DFT results

GGA-PBEsol run on In1 N2 Sc1 (R3̄m, no. 166), neutral missing In atom, 28-atom cell (remark: doubtful) finished: total magnetic moment per cell = 0.294 μB, largest local spin magnetic moment μ_spin = 0.039 μB
vdW-DF-C09 run on Ge1 Se1 Sn1 Te1 (R3m, no. 160), (112̄0)-oriented surface, 10.6 Å film finished: computed direct gap E_g,dir = 0.741 eV
DFT-LDA run on Ga1 S1 (P6̄m2, no. 187), 2D sheet, 1 layer finished: ionization energy = 6.31 eV [expt.: Ga1 S1 (P63/mmc): ionisation energy 6.5 eV (ultraviolet photoemission in ultrahigh vacuum)]
GGA-PBE run on Bi1 Sb1 Se3, 2D sheet finished: ionization energy = 5.64 eV
PET-OMAD-S (machine-learned potential) run on Hf1 Mo1 N2 (P6̄m2, no. 187), (112̄0)-oriented surface, 8.8 Å film finished: surface formation energy = 2.29 J/m^2
DFT-LDA run on monoclinic InGaO₃ (remark: doubtful: it includes the strain energy of another functional's geometry) finished: formation energy from the elements = -2.04 eV atom⁻¹
GGA-PBE run on Au (Fm-3m) finished: DOS within ~0.4 eV of E_F = 0.305 states/eV per atom, polarization-averaged intraband plasma energy = 8.896 eV, direction-averaged ρλ = 8.459 10⁻¹⁶ Ω m² [expt.: plasma energy 8.6 eV (Drude model)]
PBE0 run on F1 Fe1 O4 Te1 (C2/c, no. 15) (remark: not the ground state; doubtful: the step to a band edge, which was taken from another method's bands, may not hold here) finished: computed E_g = 3.80 eV
PBE+D3(BJ) run on Bi1 Na1 S2 (R3̄m, no. 166), (112̄0)-oriented surface, 8.0 Å film finished: computed E_g = 1.85 eV [expt.: Bi1 Na1 S2 (alloy, Fm-3m): band gap 1.4 eV (nanostructure, optical absorption)]
GGA-PBE run on As2 In5 N1 P2 (R3m, no. 160), (112̄0)-oriented surface, 8.3 Å film finished: ionization energy = 5.14 eV
HSE run on Pb1 S1 Sn1 Te1 (R3m, no. 160), (112̄0)-oriented surface, 8.6 Å film finished: computed direct gap E_g,dir = 1.424 eV
GFN1-xTB (tight binding) run on body-centered cubic W, neutral single vacancy, 32-atom cell, from the pure elements finished: formation energy = 1.03 eV [expt.: W (bcc, Im-3m): vacancy formation energy 3.6 eV (quenching)]